{"formula": "wurtzite gallium mononitride", "sg": "P63mc", "case": "+1% [11-20] uniaxial strain", "xc": "PET-OMat-S+D3(BJ) (machine-learned potential)", "volume [Å³ per atom]": 12, "measured": "unstrained GaN (P63mc): volume = 11.52 Å³/atom (diffraction)"}
{"formula": "Sr2AsH", "sg": "P4/mmm", "case": "-3% biaxial strain in the (001) plane", "xc": "PET-OMAD-S (machine-learned potential)", "volume [Å³ per atom]": 24}
{"formula": "Hf3Zr3Ti2O16", "sg": "C2", "case": "ε_biax = -1% in the (010) plane", "xc": "SevenNet-l3i5 (machine-learned potential)", "volume [Å³ per atom]": 11}
{"formula": "PtCuAl", "sg": "Fmmm", "xc": "SCAN", "volume [Å³ per atom]": 15}
{"formula": "Ge", "sg": "P43212", "xc": "Tersoff (force field)", "volume [Å³ per atom]": 22, "measured": "volume = 20.45 Å³/atom (diffraction)"}
{"formula": "titanium orthosilicate (TiSiO4)", "sg": "Cmmm", "case": "ε_biax = -1.5% in the (001) plane", "xc": "rigid-ion Morse (force field)", "volume [Å³ per atom]": 9}
{"formula": "Ge3Si3N8", "sg": "P-6", "xc": "PET-OMat-S (machine-learned potential)", "volume [Å³ per atom]": 12}
{"formula": "Ta3AlC2 MAX phase", "case": "-0.75% [0001] uniaxial strain", "xc": "r²SCAN", "volume [Å³ per atom]": 13, "measured": "unstrained Ta3AlC2 (P63/mmc): volume = 13.32 Å³/atom (293 K, diffraction)"}